DFT results

We ran DFT (PBEsol) on ordered In₀.₇₅Al₀.₂₅P (space group P-4m2) and found that its V/N is 24.0 Å³/atom.
We ran SevenNet-l3i5 (machine-learned potential) on antiperovskite Co3SnC (space group Pm-3m) and found that its V/N is 11.3 Å³/atom.
When HfO2 (space group Pca21) (+3% biaxial strain in the (001) plane, other dimensions held) is calculated with DFT (PBEsol), the calculated band gap is 4.33 eV. When unstrained HfO2 (monoclinic, P21/c) is measured, the band gap is 5.7 eV.
We ran DFT (PBE) on SnIn₂La (space group P4/mmm) (+1% biaxial strain in the (110) plane) and found that its strain energy is 1.566 meV/atom and its avg. in-plane stress (+ = tension) is 0.912 GPa.
We ran AM05 on FeAgK₂H₆ (space group P4/mmm) and found that its heat of formation is 0.06 eV/atom.
When B3 HfN (-1% biaxial strain in the (110) plane) is calculated with DFT (PBEsol), the density of states N(E) averaged over approximately EF ± 0.2 eV is 0.316 states/eV per atom, the mean Fermi speed is 7.494 10⁵ m/s, the strain energy is 3.186 meV/atom and the avg. in-plane stress (+ = tension) is -3.314 GPa.
When OsPtLi₂O₆ (space group R-3) is calculated with MACE-MPA-0 (machine-learned potential), the heat of formation is -1.30 eV/atom.
When Cd3MnTe4 (space group Pmm2) (+4.5% biaxial strain in the (001) plane) is calculated with DFT (PBE), the magnetic moment is 0.00 μ_B/atom.
We ran WC on CaCdO2 (space group P4/mmm) and found that its density of states N(E) averaged over approximately EF ± 0.2 eV is 0.091 states/eV per atom, its elastic constant C11 is 267.8 GPa, its elastic constant C12 is 163.5 GPa, its elastic constant C13 is 2.56 GPa, its elastic constant C33 is 159.5 GPa and its elastic constant C44 is -1.58 GPa.
When NiPd₂CoGe₄ (space group Pm) is calculated with DFT (PBEsol), the shortest Co–X distance (X in the first shell) is 2.384 angstrom and the maximum distance from Co to its first-shell neighbors is 2.923 angstrom.
When GaAlAsSb (space group R3m) (+2% uniaxial strain along [0001]) is calculated with DFT (PBEsol), the V/N is 26.0 Å³/atom.
When ZrSn3C4 (space group P-43m) (+0.5% uniaxial strain along [001]) is calculated with DFT (PBEsol) (remark: doubtful), the directionally averaged hole effective mass (harmonic mean) is 0.713 m_0.
We ran DFT (PBE) on Sr₂NaCBr (space group P4mm) and found that its calculated band gap is 0.00 eV.
When MgSiO₃ perovskite is calculated with r2SCAN meta-GGA, the calculated band gap is 6.88 eV. When MgSiO3 (enstatite, Pbca) is measured, the band gap is 8.8 eV (300 K, normal-incidence specular reflectance).
We ran PET-OMAD-S (machine-learned potential) on Ge7Si (space group C2/m) (+1% biaxial strain in the (001) plane, other dimensions held) and found that its strain energy is 2.295 meV/atom and its avg. in-plane stress (+ = tension) is 1.594 GPa.
We ran r2SCAN meta-GGA on a 2D sheet of ordered Ta₀.₇₅Nb₀.₂₅S₂ (+3% biaxial strain in its plane) and found that its WF is 6.14 eV.
We ran DFT (PBEsol) on Fe₃N₄ (space group Fd-3m) and found that its magnetic moment is 0.41 μ_B/atom.
We ran r²SCAN+rVV10 on Pb₂CdMgO₄ (space group I4mm) and found that its directionally averaged hole effective mass (harmonic mean) is 1.103 m_0.
When ordered PbGe₀.₅Sn₀.₅ (space group P-4m2) is calculated with vdW-DF-cx (remark: without LO-TO splitting), the maximum zone-center phonon frequency (no LO-TO splitting) is 177 cm^-1.
When ordered NaCl₀.₈Br₀.₂ (space group R-3m) (+2.4% biaxial strain in the (11-20) plane) is calculated with DFT (PBEsol), the strain energy is 3.654 meV/atom and the avg. in-plane stress (+ = tension) is 1.040 GPa.
When ordered CdSe₀.₅Te₀.₅ (space group P3m1) (-1.5% biaxial strain in the (0001) plane) is calculated with PBE+D3, the strain energy is 3.678 meV/atom and the avg. in-plane stress (+ = tension) is -1.115 GPa.
When wurtzite GaSb (space group P63mc) is calculated with AM05 (remark: doubtful: the gap is so narrow that the bands may be crossed or inverted), the calculated band gap is 0.04 eV. In experiments on GaSb (P63mc), the band gap is 0.84 eV (nanostructure, monochromated valence EELS onset).
When GeHfO₄ (space group Cmmm) (-0.8% uniaxial strain along [001]) is calculated with DFT (PBE), the V/N is 11.3 Å³/atom. Experiment gives unstrained GeHfO4 (I41/a) a volume of 10.34 Å³/atom (diffraction).
We ran DFT (PBEsol) on TeMoO6 (space group P4/mmm) (at 1.5 GPa) and found that its calculated band gap is 0.00 eV.